Compound; Space group; Case; expt.; Theory; Computed band gap [eV]
Y2Sc2AlInN6; No. 10; -1.5% biaxial strain in the (001) plane; -; PBEsol; 0.59
Pb2Sn2Se2TeS; No. 123; -; -; rSCAN; 0.00
FeTaSe4; -; ultrathin sheet, +3.6% uniaxial strain along a shortest lattice vector; -; PBE; 0.00
ordered Nb0.5Ta0.5Si; No. 25; at 2.5 GPa; -; RPBE; 0.00
ordered In0.75Ga0.25Se; No. 156; +2% uniaxial strain along [11-20], other dimensions held; -; PBE+D3(BJ); 0.22
CuGeO2; P4/nmm; -; -; PBEsol; 0.00
InAlO3; No. 161; -2% biaxial strain in the (0001) plane; -; PBEsol; 2.55
brookite TiO2; -; +1.6% biaxial strain in the (010) plane, other dimensions held; unstrained TiO2 (brookite, Pbca): band gap 3.2 eV; PBE0; 4.59
Au2AgIn; No. 38; -; -; r2SCAN+rVV10; 0.00
Cu3PS4; No. 7; -; -; HSE06+D3(BJ); 0.00
ordered Zr0.125Ti0.875Si; No. 38; -; -; PBEsol; 0.00
FePtNi2; No. 47; -1.2% biaxial strain in the (001) plane; -; LDA; 0.00
GeSiCSn; No. 31; +2% uniaxial strain along [001]; -; HSE06; 0.58
GeSi9; I-4; -; -; HSE06@PBE; 1.12
BeZn3O4; No. 156; -; -; PBE; 1.42
Zr2Ta3C5; No. 166; -3.6% biaxial strain in the (0001) plane, other dimensions held; -; RPBE; 0.00
rutile SnO2; -; +1% biaxial strain in the (001) plane; unstrained SnO2 (rutile, P42/mnm): band gap 3.7 eV; HSE06@PBE; 2.26
InGa6AlN8; No. 8; +3% uniaxial strain along [100], other dimensions held; -; HSE06@PBE; 2.43
YAl2N3; No. 71; -; -; HSE06; 2.50
BAlN2; No. 156; -; -; HSE06@PBE; 5.52
Sc2AsPO8; No. 119; -; -; HSE06; 5.78
Li2TaNbSe6; No. 146; -; -; GW (G0W0@PBE); 0.78
SrCaRu2O6; No. 121; +2.4% biaxial strain in the (001) plane; -; PBE; 0.00
rock-salt LaN; Fm-3m; -; -; PBE; 0.00
zincblende MgSe; -; -; band gap 4.05 eV (zinc blende, 300 K); GW (G0W0@PBE); 4.03
ordered In0.5Ga1.5O3; No. 8; -; In0.5Ga1.5O3 (alloy): band gap 4.55 eV (PLD film); HSE06; 3.30
Tl3ClBr2; P-6m2; -; -; LDA; 1.54
tetragonal PbTiO3; P4mm; -; -; PBE; 1.97
Na6LiAgS4; No. 12; -; -; PBE0; 4.20
Ga3P3H2; -; ultrathin sheet; -; HSE06@PBE; 2.25
ordered Sr0.25Ca0.75F2; No. 221; +3% uniaxial strain along [111], other dimensions held; -; HSE06@PBE; 9.15
cubic SrSnO3; Pm-3m; -; SrSnO3 (Pnma): band gap 3.88 eV (powder, optical absorption edge); WC; 1.31